First-principles data

When NdPd2As2 (#139) is calculated with PBE, the average DOS within approximately ±0.2 eV of the Fermi level is 1.061 states/eV per atom, the electron spin polarization in an energy window around E_F is 63.75 % and the maximum local spin moment is 3.110 μB.
When Mn2ZrTiO6 (#146) (+1% uniaxial strain parallel to [1-100]) is calculated with PBEsol, the magnetic moment is 0.00 Bohr magnetons per atom.
When berlinite aluminum phosphate is calculated with MACE-MPA-0 (machine-learned potential), the E_form is -2.83 eV atom⁻¹. As measured, it has a formation enthalpy of -1734 kJ/mol (hexagonal, 298.15 K).
We ran PBEsol on TiMo4Cr3N8 (#156) (pressure: 2 GPa) and found that its atomic volume is 9.0 Å³ per atom.
We ran LDA on CuFe7C2 (P4/mmm) (-1.5% biaxial strain in the (001) plane, other dimensions held) (remark: doubtful) and found that its Fermi-level density of states is 0.600 states/eV per atom and its strain energy per atom is 9.745 meV per atom.
When LaLu2ScO6 (#156) is calculated with LAK (remark: doubtful), the hole eff. mass (directional harmonic avg.) is 1.545 mₑ.
We ran PBEsol on KEuPd5Cu5 (#35) and found that its E_form is -0.17 eV atom⁻¹.
When ordered Hf0.5Zr0.5S2 (#164) (+4.5% equibiaxial strain in (0001)) is calculated with PBE+D3(BJ) (remark: doubtful), the mean electronic dielectric constant ε_∞ is 8.616 and the static refractive index n(0) averaged over directions is 2.935.
We ran PBEsol+D3(BJ) on an atomically thin sheet of BiSb3Te6 (in-plane strain: +1.5%, biaxial) and found that its ionization potential is 5.13 eV.
When Ag (Fm-3m) (at 12 GPa) is calculated with PET-MAD-S 1.6 (machine-learned potential), the atomic volume is 15.7 Å³ per atom. When Ag (Fm-3m) at ambient pressure is measured, the volume is 16.87 Å³/atom (diffraction).
When cesium silver antimony chloride double perovskite (#225) (+1% equibiaxial strain in (110)) is calculated with PBEsol, the atomic volume is 29.8 Å³ per atom. In experiments on unstrained Cs2AgSbCl6 (Fm-3m), the volume is 30.32 Å³/atom (213 K, diffraction).
When Cs2Pb2Cl3Br3 (#8) (-0.8% equibiaxial strain in (100)) is calculated with PBEsol, the hole eff. mass (directional harmonic avg.) is 0.169 mₑ.
We ran PBEsol on B4N3P (Pmm2) (+3.6% uniaxial strain along [010]) and found that its average DOS within approximately ±0.2 eV of the Fermi level is 0.022 states/eV per atom, its strain energy per atom is 16.74 meV per atom and its uniaxial tensile stress (negative in compression) is 20.11 GPa.
We ran PBEsol on La2PtGeO6 (#148) and found that its atomic volume is 12.6 Å³ per atom.
We ran PBEsol on cuprite cuprous oxide ([110] axis strained by +4.5%, remaining dimensions unchanged) and found that its softest optical mode frequency at q = 0 (negative if unstable) is 66.41 1/cm.
When an atomically thin sheet of ordered NiSe0.5Te0.5 (+2.4% uniaxial strain along the shortest lattice vector) is calculated with PBEsol (remark: doubtful), the work function Φ is 4.91 eV.
When rutile-type chromium dioxide (+1.5% uniaxial strain parallel to [001]) is calculated with PBEsol, the average DOS within approximately ±0.2 eV of the Fermi level is 0.243 states/eV per atom, the electron spin polarization in an energy window around E_F is 100 %, the maximum local spin moment is 1.720 μB, the strain energy per atom is 2.321 meV per atom and the uniaxial tensile stress (negative in compression) is 5.515 GPa.
We ran PBEsol on AlB2-type titanium diboride (#191) and found that its a-axis lattice constant is 3.019 angstrom, its length of lattice vector c is 3.186 angstrom, its density is 4.588 g/cc, its average nearest-neighbour interatomic distance is 1.949 angstrom, its shortest Ti–neighbor distance in the first coordination shell is 2.361 angstrom and its first-shell Ti bond distance (max.) is 2.361 angstrom. As measured, it has a = 3.03, c = 3.23 Å and a density of 4.5 g/cm³ (pore-free).
When oP10-iron tetraboride is calculated with WC, the average DOS within approximately ±0.2 eV of the Fermi level is 0.343 states/eV per atom.
When GaB4N5 (R3m) (+1% biaxial strain in the (10-10) plane) is calculated with PBEsol, the theoretical smallest valence-to-conduction band gap at the same k-point is 2.584 eV.
We ran PBE on Ta2NbAsO10 (#38) (+1.5% equibiaxial strain in (001)) and found that its atomic volume is 16.7 Å³ per atom.
We ran PBEsol on HfZr2CN2 (P3m1) (+2.4% uniaxial strain along [0001], other dimensions held) and found that its average DOS within approximately ±0.2 eV of the Fermi level is 0.287 states/eV per atom, its strain energy per atom is 9.423 meV per atom and its uniaxial tensile stress (negative in compression) is 10.50 GPa.
We ran MACE-MPA-0 (machine-learned potential) on CaAgO2 (#67) (+1.2% uniaxial strain parallel to [001]) and found that its strain energy per atom is 0.613 meV per atom and its uniaxial tensile stress (negative in compression) is 1.179 GPa.
When 2H-Si0.5Ge0.5 (+2.4% equibiaxial strain in (0001)) is calculated with LDA, the softest optical mode frequency at q = 0 (negative if unstable) is 69.79 1/cm.
When Ga5AlN6 (Cm) (-3.6% uniaxial strain along [010], other dimensions held) is calculated with GFN1-xTB (tight binding), the strain energy per atom is 9.498 meV per atom and the uniaxial tensile stress (negative in compression) is -6.735 GPa.
We ran WC on YScAl2N4 (#166) and found that its hole eff. mass (directional harmonic avg.) is 0.454 mₑ.
When ZnCdIn4Se8 (#5) (-0.5% uniaxial strain parallel to [001]) is calculated with LDA, the electron effective mass is 0.10 mₑ.
When hafnium germanate (#65) is calculated with PBE, the density is 7.743 g/cc, the average nearest-neighbour interatomic distance is 1.959 angstrom, the a-axis lattice constant is 6.564 angstrom, the lattice parameter b is 6.700 angstrom, the length of lattice vector c is 3.074 angstrom and the average Hf-site bond length (6 nearest neighbors) is 2.074 angstrom.
When an atomically thin sheet of cadmium iodide (in-plane strain: +2%, biaxial) is calculated with HSE06@PBE, the conduction band minimum below the vacuum level is 3.65 eV.
When CrMn2GaN (#123) (-1% equibiaxial strain in (001)) is calculated with PET-OMat-S (machine-learned potential), the strain energy per atom is 2.174 meV per atom and the half-trace of the in-plane stress tensor (compression negative) is -3.353 GPa.
We ran PBE on ZnTlGaO4 (#160) (lattice fixed to that of ZnTlAlO4) and found that its B_0 is 172 GPa.
We ran LDA on hexagonal-diamond germanium (-2.4% equibiaxial strain in (10-10)) and found that its strain energy per atom is 13.49 meV per atom and its half-trace of the in-plane stress tensor (compression negative) is -4.005 GPa.